Computed values

Formula	Symmetry	Case	Functional	Average volume per atom [Å^3/atom]	lab value
CdPb4Te5	I4/mmm	-	HSE06	33.4	-
MgZnSSe	#10	at 3 gigapascals	HSE06	17.7	-
V3MoCo3Al	P-6m2	-	PET-OMat-S (machine-learned potential)	12.7	-
Mg6FeS6O2	#139	-	HSE06	16.5	-
Ta5RuGe2	P-4m2	-	r2SCAN	16.3	-
Al4NAs3	#38	at 4 gigapascals	LDA	17.9	-
YScTi4Co2	Pm	at 10 GPa	PBEsol	15.7	-
C14H14I6Sn	#9	-	SG4	17.9	volume = 16.88 Å³/atom (300 K, diffraction)
Sr2AsI	R-3m	-	PBEsol	34.6	-
Ba5Se4Te	#87	-	HSE06	37.9	-
Zr2GaSe4	P2/m	-	PBEsol	25.2	-
LiCoC4O4	#215	at 2 gigapascals	LDA	16.0	-
Hg4SSe2Te	#25	at 2 gigapascals	PET-MAD-S 1.6+D3(BJ) (machine-learned potential)	28.5	-
Hf6CuTeSe	#174	-	HSE06	19.9	-
YInCl6	C2/c	-	PET-MAD-S 1.6+D3(BJ) (machine-learned potential)	28.3	-
AgCu2Al4	#166	at 4 gigapascals	PBEsol	14.2	-
CsCrTe2	#160	at 2 gigapascals	PBEsol	29.6	-
C8H10N14O4	P-1	-1% biaxial strain in the (001) plane	rVV10	9.6	unstrained C8H10N14O4 (P-1): volume = 9.96 Å³/atom (150 K, diffraction)
Ni (nickel)	#223	-	rSCAN	10.7	Ni (Fm-3m): volume = 10.94 Å³/atom (293 K, diffraction)
Ca2IrNi3P4	#115	at 8 gigapascals	r2SCAN	14.0	-
SnZnGe2O6	#146	R3 ordering, 29% unlike pairs	SevenNet-l3i5 (machine-learned potential)	11.8	-
HgZn3S3Se	#156	-	PBEsol	21.4	-
Sr8SnPbO12	#148	uniaxial strain ε = -1% along [11-20]	PBEsol	15.5	-
In6Al2O	#225	-	PBEsol	22.2	-
Ni8As2P	#12	(001) biaxial strain, ε = +0.8%	PBEsol	11.3	-
Y2BiO2	I4/mmm	at 2.5 GPa	PET-OMAD-S (machine-learned potential)	19.0	-
Hf3Ni2Si3Ge	Cm	-	r2SCAN+rVV10	15.0	-
VCrPt6	P4/mmm	+1.5% biaxial strain in the (001) plane	BEEF-vdW	15.5	-
SbIn3Se6	P21/m	-	SevenNet-l3i5+D3(BJ) (machine-learned potential)	26.2	-
Au2Ag2Sn	#15	-	HSE06	18.7	-
La3GeS2	C2/c	-	r2SCAN	27.4	-
HfSnSe4	#2	-	rVV10	27.0	-